Computed values

We ran HSE06 on CdPb4S5 [Immm, orthorhombic] and found that its theoretical band gap is 1.06 eV.

We ran r²SCAN on a 2D form of Br2CoCrS2 (uniaxial strain εxx = +2%, x ∥ shortest lattice vector) and found that its theoretical band gap is 0.67 eV.

When BaHfP2 [R-3m, rhombohedral] is calculated with PET-MAD-S 1.6 (machine-learned potential), the formation energy is -1.35 eV/atom.

When CoRuSc4 [P4/mmm, tetragonal] (under biaxial strain of +1% in the (001) plane) is calculated with r²SCAN, the magnetic moment is 0.17 μB/atom.

We ran PBEsol on In4AlPAs4 [Imm2] and found that its shear modulus (Hill average) is 29.67 GPa, its Young's modulus (Hill average) is 76.53 GPa, its Poisson's ratio (Hill average) is 0.290, its Vickers hardness (empirical estimate) is 4.480 GPa, its longitudinal speed of sound in a polycrystal is 4.419 km/s and its transverse speed of sound in a polycrystal is 2.405 km/s.

We ran SevenNet-0 (machine-learned potential) on LiO6OsSc2 [P21/c, monoclinic] and found that its lowest optical phonon at the zone centre (negative if imaginary) is 34.55 cm⁻¹.

We ran HSE06 on spinel magnesium orthogermanate (under 5 GPa) and found that its volume is 9.7 Å³/atom. As measured, Mg2GeO4 (Fd-3m) at ambient pressure has a volume of 10.01 Å³/atom (diffraction).

When InMn2Ta [P4/mmm, tetragonal] (in the ferromagnetic phase) is calculated with r²SCAN (remark: doubtful), the formation energy is -0.07 eV/atom.

When CrGaIrRu [R3m, rhombohedral] (-1% axial strain in the [1-100] direction) is calculated with HSEsol (remark: doubtful: the result may have an error that comes from the set-up or the analysis), the largest spin moment on one atom is 2.629 μB.

When TiPd2Cu4 [C2/m] (on the lattice of TiPd2Au4) is calculated with r²SCAN, the mean distance to the nearest neighbour is 2.710 Å and the mean distance from the Cu site to its 12 nearest neighbours is 2.861 Å.

We ran PBEsol on MnTiW [I4mm, tetragonal] (under biaxial strain of -1% in the (110) plane) and found that its volume is 13.6 Å³/atom.

We ran PBEsol on Co2Ni3Pt [P3m1, trigonal] (under biaxial strain of -2.4% in the (0001) plane) and found that its strain normal to the (0001) plane is 1.550 %.